We ran GGA-PBEsol on Al₂AuPd [P4/mmm] and found that its volume is 14.9 Å³/atom.
We ran OFR2 on C₅Hf₂Nb₂W [R3m] (10% unlike-species pairs, R3m ordering) (remark: doubtful: it includes the strain energy of another functional's geometry) and found that its energy relative to the R3m order with 20% unlike pairs is 20.65 meV/atom.
We ran PET-MAD-S 1.6+D3(BJ) (machine-learned potential) on CaAt2 [P-3m1] (+2% biaxial strain in the (0001) plane) and found that its volume is 43.0 Å³/atom.
We ran EAM (force field) on Ni₇Ta [Fm3̄m] and found that its longitudinal speed of sound in a polycrystal is 5.434 km/s, its transverse speed of sound in a polycrystal is 2.889 km/s and its elastic Debye temperature is 426.4 K.
When K₂SSb₂Se₃ [P1] (under 6 GPa) is calculated with HSE, the lattice constant a is 5.912 Å, the lattice constant b is 6.108 Å, the lattice constant c is 7.010 Å, the density is 4.892 g/cm³, the mean distance to the nearest neighbour is 2.639 Å and the shortest distance from Sb to its first shell of neighbours is 2.405 Å.
We ran MACE-MPA-0 (machine-learned potential) on Mo₆NbTi [P4/mmm] (under +3% shear between [110] and [001]) and found that its energy relative to the unstrained cell is 3.067 meV/atom and its shear stress is 2.061 GPa.
When Cr₂NbTaV₂ [Imm2] is calculated with r²SCAN, the volume is 14.3 Å³/atom.
We ran WC on FeGaO₃ (gallium ferrite) [P6₃/mmc] and found that its net magnetic moment is 0.98 μB/atom. When FeGaO3 (orthorhombic Pc2_1n, Pna21) is measured, the saturation moment per atom is 0.09 μB (ceramic, 5 K, vibrating sample magnetometry).
When CoPS [P213] is calculated with CAM-B3LYP, the calculated band gap is 4.77 eV. Experimentally, CoPS (pyrite-type derivative, tetragonal) has a band gap of 0.4 eV (298 K).
When CdZn4S2Se3 [R3m] (-1.2% biaxial strain in the (0001) plane) is calculated with HSE, the lattice constant a is 3.965 Å, the lattice constant c is 49.69 Å, the density is 4.970 g/cm³, the mean distance to the nearest neighbour is 2.405 Å, the shortest distance from Zn to its first shell of neighbours is 2.336 Å and the longest distance from Zn to its first shell of neighbours is 2.463 Å.
When NbPtSeSn₂Te₇ [Pm] (uniaxial strain ∥ [001]: -2.25%) is calculated with GGA-PBEsol, the lattice constant a is 5.807 Å, the lattice constant b is 8.078 Å, the lattice constant c is 7.117 Å, the density is 7.449 g/cm³, the mean distance to the nearest neighbour is 2.695 Å and the shortest distance from Sn to its first shell of neighbours is 2.755 Å.
We ran HSE on ramsdellite titanium dioxide (uniaxial strain ∥ [010]: -1.5%) and found that its longest distance from Ti to its first shell of neighbours is 2.082 Å and its mean transverse strain is 0.342 %.
We ran CAM-B3LYP+SOC on C₄H₆N₂Te₂Ge [Pmmn] and found that its calculated smallest direct gap is 6.277 eV.
We ran HSE on O₆P₂PdSr [R3] and found that its mean electron effective mass is 0.67 m_e.
When SrMgNiPdSi2 [P2/m] is calculated with r²SCAN, the volume is 18.4 Å³/atom.
When BaSrZr2O6 [Amm2] (+1% biaxial strain in the (100) plane) is calculated with GGA-PBEsol, the lattice constant a is 8.264 Å, the lattice constant b is 5.936 Å, the lattice constant c is 5.953 Å, the density is 5.724 g/cm³, the mean distance to the nearest neighbour is 2.201 Å and the shortest distance from Ba to its first shell of neighbours is 2.869 Å.